Ge3Si3N8 [Pm, no. 6] was studied in GLLB-SC, where its computed band gap equals 4.86 eV. NbP (niobium monophosphide) [I41md, no. 109] (under biaxial strain of -3% in the (100) plane) was studied in PET-MAD-S 1.6+D3(BJ) (machine-learned potential), where its lowest optical phonon at the zone centre (negative if imaginary) equals 187.1 cm⁻¹. Within rev-vdW-DF2, Ge4S2SeTe [Pm, no. 6] (remark: doubtful) is found to have an electron effective mass of 0.30 electron masses. Measurements on CeO2 (cubic fluorite, Fm-3m) find a highest zone-centre phonon of 464 cm⁻¹ (ceramic, 300 K, Raman scattering). CeO2 [I41/amd] was studied in r2SCAN (remark: without LO-TO splitting), where its highest zone-center phonon equals 476 cm⁻¹.